| crystal | symmetry | method | result | measured |
|---|---|---|---|---|
| KTaO3(100) (Pm-3m)/InP(100) (F-43m) junction, lattice match 2 | - | r2SCAN+rVV10 | shortest distance across the interface 2.06 Å; interfacial dipole -1.78 eV | - |
| Im-3m Na(111) on P6/mmm AlB2(0001), fit 2 | - | r2SCAN+rVV10 | separation work 1.92 J/m^2; shortest distance across the interface 2.70 Å; work function difference (film minus the substrate) -3.42 eV | - |
| GaSb/InAs heterostructure, strained to InAs0.8125P0.1875 (001) | - | HSE06 + SOC | ΔEc (second layer relative to the first layer) -0.939 eV; ΔEv (first layer relative to the second layer) 0.610 eV; computed energy gap of the first layer 0.634 eV; computed energy gap of the second layer 0.306 eV | the interface of GaSb with InAs: conduction band offset = 0.92 eV (in size), valence band offset = 0.51 eV (GaSb's edge is the higher, 300 K, from measured broken-gap overlap plus InAs gap) |
| rock-salt PbTe | Fm-3m | r2SCAN+rVV10 | average volume per atom 34.2 Å³/atom | volume = 33.90 Å³/atom (diffraction) |